Simulation summary

ScPdIn in Cmcm; HSE06 (remark: doubtful: it includes the strain energy of another functional's geometry); enthalpy of formation: -0.84 eV per atom
MgRhPtAl in F-43m; PET-OMat-S (machine-learned potential); enthalpy of formation: -0.90 eV per atom
GeMo<sub>2</sub>SiSb<sub>2</sub> in P-4m2; PBEsol (remark: without LO-TO splitting); ω<sub>max</sub>(Γ): 326 cm-1
GaCl<sub>2</sub>I in C2/m, at 1.5 gigapascals; optPBE-vdW; wavenumber of the lowest-lying optical phonon at the Brillouin zone centre (negative if imaginary): 30.46 cm-1
Ag<sub>2</sub>CuAsS<sub>4</sub> in I-42m; HSE06; V/N: 21.4 Å³ per atom
monoclinic hafnium oxide in P2<sub>1</sub>/c; r2SCAN+D3(BJ)-ATM; wavenumber of the lowest-lying optical phonon at the Brillouin zone centre (negative if imaginary): 115.9 cm-1; mean electronic dielectric constant ε<sub>∞</sub>: 4.547; n<sub>avg</sub> (long-wavelength limit, mean over directions): 2.132; vs experimental value: HfO2 (monoclinic, P21/c): refractive index 2.01 (film, at 550 nm, spectroscopic ellipsometry); HfO2 (phase not stated): electronic permittivity 4 (from refractive index squared)
Pb<sub>2</sub>GeSi<sub>9</sub> in P3m1; PBEsol; C33: 139.3 GPa; C44: 29.87 GPa; ν (Hill average): 0.299; polycrystalline longitudinal sound velocity: 5.106 km s⁻¹; polycrystalline transverse sound velocity: 2.734 km s⁻¹; Θ<sub>D</sub> (elastic): 320.4 K
LuNiAs in P6<sub>3</sub>/mmc; vdW-DF-cx; enthalpy of formation: -0.97 eV per atom